First-principles data

compound; symmetry; system; theory; volume [Å^3/atom]; lab value
YRbTe₂; P6₃/mmc; -; r2SCAN+rVV10; 36.9; -
Cu₈Rb₃S₆; C2/m; -; GGA-PBE; 19.8; volume 19.62 Å³/atom (diffraction)
Au₂BaO₄; Cmmm; -; r2SCAN+rVV10; 17.1; Au2BaO4 (I41/a): volume 15.14 Å³/atom (diffraction)
Ra2P2O7; Pnma; -; r²SCAN; 17.6; -
aluminum antimonide; -; -; HSE06+D3; 28.2; volume 28.86 Å³/atom (diffraction)
aluminum monoselenide; R3m; -; r2SCAN+D4; 25.1; -
Pt₈Gd₂P; Amm2; -; r²SCAN; 18.0; -
TlSi2P2; C2/m; -; r2SCAN+rVV10; 22.1; -
BiICl₂; P2₁/m; -; vdW-DF3-opt2; 29.1; -
SnAuLi₂; F4̄3m; -; r²SCAN; 17.0; volume 16.68 Å³/atom (diffraction)
Rh₃Ti₆La; Cmcm; -; r²SCAN; 17.9; -
C1b NiMnSb; -; -; r²SCAN; 17.0; volume 17.23 Å³/atom (diffraction)
Li2PdH; P3m1; -; r²SCAN; 11.6; -
GeS; Cmc21; -; r2SCAN+D4; 21.6; GeS (Pnma): volume 20.48 Å³/atom (diffraction)
thulium tantalate; P2/c; -; r²SCAN; 11.8; -
ThAlCN; P4/nmm; -; r2SCAN+rVV10; 15.1; -
Pa₂N₂Te; P3̄m1; -; r2SCAN+rVV10; 19.6; -
PbCuI3; R3m; -; r2SCAN+rVV10; 35.6; -
RhAsF₈; P1̄; -; r2SCAN+rVV10; 13.1; -
barium disilicide; P4₃32; -; GGA-PBE; 25.6; BaSi2 (P-3m1): volume 25.20 Å³/atom (diffraction)
Ga₅CoTi; P4/mmm; -; r²SCAN; 14.9; -
thallium gallium diselenide; I4̄m2; -; HSE06+D3; 25.0; TlGaSe2 (I4/mcm): volume 26.01 Å³/atom (diffraction)
La₃Si; I4/mmm; -; GGA-PBE; 28.8; -
AuBaSi; P6₃/mmc; -; GGA-PBE; 27.5; -
AgScTiS4; Imma; -; r2SCAN+rVV10; 20.4; -
Cd2SF2; P-3m1; -; r2SCAN+rVV10; 15.8; -
LiYSi; P-62m; -; r2SCAN+rVV10; 20.0; -
RuScP; P6̄2m; -; r²SCAN; 14.9; -
ZrRhP; Pnma; -; r²SCAN; 15.3; -
SnMg₂Se₄; I4̄; -; HSE06+D3; 26.3; -
W₃B₂; Cmmm; NM calculation; r²SCAN; 11.5; -
ordered Zr₀.₅Ti₀.₅O; P31m; -; r²SCAN; 11.6; -